| Compound | Space group | Case | Method | Remark | Highest phonon wavenumber at q = 0 (without LO–TO splitting) [cm^-1] | experiment |
|---|---|---|---|---|---|---|
| TiN | - | +1.8% [110]/[001] shear strain | PET-OMAD-S (machine-learned potential) | without LO-TO splitting | 536 | - |
| Ag$_{3}$Cu$_{3}$NAs | #47 | - | PET-OMAD-S (machine-learned potential) | without LO-TO splitting | 866 | - |
| SnCSi$_{2}$S$_{8}$ | #156 | - | SevenNet-l3i5 (machine-learned potential) | without LO-TO splitting | 781 | - |
| WMoO$_{6}$ | #38 | 1.5 GPa | DFT (PBE) | without LO-TO splitting | 954 | - |
| CdHg$_{3}$SeTe$_{3}$ | #25 | - | RPBE | without LO-TO splitting | 150 | - |
| WS2 | - | sheet, +1% uniaxial strain along a shortest lattice vector | DFT (PBE) | without LO-TO splitting | 419 | - |
| 2H-WSe$_{2}$ | #194 | +2% (0001) biaxial strain, out-of-plane dimension fixed | PBE+D3(BJ) | without LO-TO splitting | 301 | unstrained WSe2 (P63/mmc): highest zone-centre phonon 310 cm⁻¹ (resonant Raman scattering) |
| Al2PAs | Pmn21 | - | DFT (PBEsol) | without LO-TO splitting | 418 | - |
| In$_{2}$Ga$_{2}$AlP$_{5}$ | #160 | - | GFN1-xTB (tight binding) | without LO-TO splitting | 390 | - |
| SrRu$_{2}$As$_{2}$ | #139 | - | DFT (r2SCAN) | without LO-TO splitting | 279 | - |
| GaSr$_{2}$VO$_{6}$ | #123 | - | PET-MAD-S 1.6 (machine-learned potential) | without LO-TO splitting | 730 | - |
| ZrSiN$_{2}$O | #9 | - | DFT (PBE) | without LO-TO splitting | 989 | - |